DFT results

- La2NiP2 [P63/mmc]: GGA-PBEsol volume 21.6 Å³ per atom
- Fe21Al2B6 [Fm-3m]: r2SCAN+DMFT at 600 K with a fixed double counting, paramagnetic, with an assumed rate for phonons resistivity at 600 K by DMFT 87 μΩ cm, Seebeck coefficient at 600 K by DMFT 1.1 μV/K
- TaNb4C4 [C2/m]: r²SCAN density 9.01 g/cm³, energy above competing phases 19 meV/atom, cohesive energy 7.81 eV/atom, states at Fermi level 0.29 per eV per atom
- KMg2FeAlSi3O12 [P1]: r²SCAN volume 12.1 Å³ per atom
- zinc-blende ZnS, temperature: 300, grain: 20, mass of: S, mass: 79.0: Boltzmann equation in r2SCAN, with S's mass set to 79 mean lattice thermal conductivity at 300 K by the Boltzmann equation in r2SCAN, with one element's mass changed 25.61 W/(m K), lattice thermal conductivity in its best direction at 300 K by the Boltzmann equation in r2SCAN, with one element's mass changed 25.61 W/(m K), lattice thermal conductivity in its worst direction at 300 K by the Boltzmann equation in r2SCAN, with one element's mass changed 25.61 W/(m K), ratio of the best direction's lattice thermal conductivity to the worst's at 300 K by the Boltzmann equation in r2SCAN, with one element's mass changed 1.00, mean lattice thermal conductivity with one isotope of each element at 300 K by the Boltzmann equation in r2SCAN, with one element's mass changed 27.32 W/(m K), mean width of the phonons, as a share of their frequency, at 300 K by the Boltzmann equation in r2SCAN, with one element's mass changed 0.70 %
- FeGa2Al6 [P-62m], pH: 7: a Pourbaix diagram (r2SCAN+rVV10, with tabulated energies of ions and oxides) driving force to decompose in water at pH 7 and 1.23 V 7.03 eV per atom, share of its atoms other than O and H that dissolve or leave as gas at pH 7 and 1.23 V 0.00 %, volume of the solids with oxygen that it turns into at pH 7 and 1.23 V, over its own 2.6
- K4MgCl6 [Im-3m]: r2SCAN+rVV10 formation energy -2.23 eV per atom
- beta-As2Te3 [R-3m]: perturbation theory (r2SCAN) electronic permittivity, as AMSET was given it 46.8